Computed values

According to GW (G0W0 from PBE), hexagonal aluminum nitride (AlN) (P6_3/mmc) has a calculated minimum vertical band gap of 6.487 eV. Experimentally, AlN (F-43m) has a smallest direct gap of 5.93 eV (film, spectroscopic ellipsometry).
At the PBE+U level, monoclinic Fe3 Mn1 Na4 O8 (P2/m) shows a volume of 11.0 Å³/atom.
According to WC, HgS (P63mc) (+2.25% biaxial strain in the (0001) plane, other dimensions held) (remark: without LO-TO splitting) has an ω_max(Γ) of 275 cm⁻¹. When unstrained HgS (P3121) is measured, the highest zone-centre phonon is 342 cm⁻¹ (Raman and infrared spectroscopy).
At the DFT-PBEsol level, orthorhombic Ta1 W1 (Cmmm) (+3% uniaxial deformation along [010]) shows a calculated electronic band gap of 0.00 eV.
At the DFT-PBEsol level, trigonal Na1 P1 Se1 Te1 (P3m1) (at 1.5 GPa) shows a volumetric strain of -4.644 %.
At the DFT-PBEsol level, orthorhombic As1 Ga2 In1 P2 (Imm2) shows a VRH shear modulus G of 41.43 GPa, an E_VRH of 104.5 GPa and a hole effective mass (harmonic mean over directions) of 0.134 m_e.
At the MACE-MPA-0 (machine-learned potential) level, monoclinic Ge4 Ni2 Pd1 Ru1 (Pm) (+1.5% isotropic strain within the (001) plane) shows an energy relative to the unstrained structure of 3.466 meV atom⁻¹ and an average in-plane stress (tensile positive) of 2.452 GPa.
At the HSE06@PBE level, AlAsO4 (P3221) (on the lattice of AlPO4) shows a calculated electronic band gap of 6.05 eV.
At the WC level, MnP-type iron arsenide (Pnma) (ε_biax = +2.4% in the (010) plane, all other strains zero) shows a largest local spin magnetic moment μ_spin of 1.520 μB. As measured, unstrained FeAs (MnP type, Pnma) has an ordered moment of 0.5 μB (for Fe, double helix magnetic order).
According to DFT (LDA), KNbSe3 (R3m) has a lowest zone-center optical phonon frequency (negative if imaginary) of 13.56 cm⁻¹.
At the revTPSS level, CaPbZrNbO6 (P4mm) (at 5 GPa) shows a DOS within ~0.2 eV of EF of 0.320 states/eV per atom.
According to DFT-PBE, NbMo3S8 (Imm2) (+1% biaxial strain in the (001) plane) (remark: doubtful) has a DOS within ~0.4 eV of EF of 0.238 states/eV per atom.